Simulation summary

Experiment gives NbSe2 (P-6m2) a volume of 21.56 Å³/atom (diffraction). We ran SCAN+rVV10 on NbSe₂ (#42) and found that its volume is 22.5 A^3/atom.
We ran DFT-r2SCAN on In₃Y₄BN₈ (#156) and found that its volume is 16.0 A^3/atom.
When Ni₅Cu₇ (#156) is calculated with MEAM (force field), the volume is 11.4 A^3/atom.
We ran DFT-PBEsol on Hf₂ZrSiC₄ (#156) (P3m1 order with 30% unlike pairs) and found that its volume is 14.4 A^3/atom.
We ran GFN1-xTB (tight binding) on In3Ga4SbAs6 (Cm) (+1% biaxial strain in the (001) plane) and found that its volume is 25.4 A^3/atom.
We ran DFT-PBEsol on Cu₃BiS₄ (#121) and found that its volume is 19.7 A^3/atom.
We ran DFT-r2SCAN on Sc₅Ge₃ (#193) (-3% biaxial strain in the (0001) plane) and found that its volume is 19.2 A^3/atom.
We ran DFT-PBEsol on LiHg₂InSe₂S₂ (#81) (+2% biaxial strain in the (001) plane) and found that its volume is 25.7 A^3/atom.
We ran DFT-r2SCAN on Ca₂V₂Ni₁₁Pd (#139) (at 6 GPa) and found that its volume is 12.1 A^3/atom.
When La₄PdCuZn₂ (#187) is calculated with BEEF-vdW, the volume is 27.7 A^3/atom.
We ran DFT-PBEsol on CuAgMgSiSe₂Te₂ (#5) and found that its volume is 25.7 A^3/atom.
We ran DFT-HSE06 on Ga₇P₂Bi₄Sb (#160) and found that its volume is 28.0 A^3/atom.
When CoPd₄ (#87) (spins alternating (001) planes) is calculated with DFT-PBEsol, the volume is 13.9 A^3/atom.
When In₃Ga₄PAs₆ (#8) is calculated with GFN1-xTB (tight binding), the volume is 24.4 A^3/atom.
Measurements on unstrained CuNbO3 (C2/m) find a volume of 13.54 Å³/atom (diffraction). We ran DFT-PBEsol on CuNbO₃ (#14) (+1% biaxial strain in the (001) plane) and found that its volume is 11.0 A^3/atom.
In the lab, unstrained Pb5SO8 (P21/c) shows a volume of 17.52 Å³/atom (diffraction). We ran DFT-r2SCAN on tetrabasic lead sulfate (Pb₅SO₈) (-1% biaxial strain in the (001) plane) and found that its volume is 17.8 A^3/atom.
When In₄S₂Se₃Te (#6) is calculated with r2SCAN+D3(BJ), the volume is 26.6 A^3/atom.
We ran MACE-MPA-0 (machine-learned potential) on Rb₂Al₂Se₃S (#1) (at 1 GPa) and found that its volume is 30.1 A^3/atom.
When TiZr₂S₅Se (#8) (-0.75% biaxial strain in the (001) plane) is calculated with PET-OMAD-S+D3(BJ) (machine-learned potential), the volume is 19.5 A^3/atom.
We ran rigid-ion Morse (force field) on Ba₂Sc₂O₅ (#55) (at 6 GPa) and found that its volume is 14.9 A^3/atom.
When Hf₂Ge (#140) (-1.5% uniaxial strain along [110]) is calculated with vdW-DF3-opt1, the volume is 18.6 A^3/atom.
When TaCo₄Au (#216) is calculated with TM (remark: doubtful), the volume is 12.4 A^3/atom.
When unstrained TiPd3 (Pm-3m) is measured, the volume is 13.94 Å³/atom (diffraction). When TiPd₃ (#59) (+3% biaxial strain in the (001) plane) is calculated with DFT-PBEsol, the volume is 15.0 A^3/atom.
When TiVRh (#13) (at 5 GPa) is calculated with DFT-HSE06, the volume is 13.9 A^3/atom.
Measurements on Ag3PS4 (Pmn21) find a volume of 21.32 Å³/atom (diffraction). When Ag₃PS₄ (#121) is calculated with DFT-r2SCAN, the volume is 21.6 A^3/atom.
As measured, NaC2N3 (P21/c) has a volume of 12.49 Å³/atom (295 K, diffraction). When NaC₂N₃ (#62) is calculated with DFT-PBEsol, the volume is 14.0 A^3/atom.
We ran r2SCAN+D3(BJ) on SnGeSeTe3 (Cmc21) and found that its volume is 29.7 A^3/atom.
In the lab, WIr (Pmma) shows a volume of 14.78 Å³/atom (diffraction). When B19 WIr is calculated with optB88-vdW, the volume is 15.2 A^3/atom.
When NaMnHf₂F₁₁ (#12) is calculated with PBE+U, the volume is 15.0 A^3/atom.
When HfWO₄ (#119) is calculated with DFT-r2SCAN, the volume is 12.5 A^3/atom.
When PbZn₄SSe₄ (#119) is calculated with GAM, the volume is 26.9 A^3/atom.
In the lab, TaSe2 (P63/mmc) shows a volume of 21.58 Å³/atom (diffraction). We ran HSE06+D3(BJ) on 2H-TaSe₂ (#194) and found that its volume is 20.7 A^3/atom.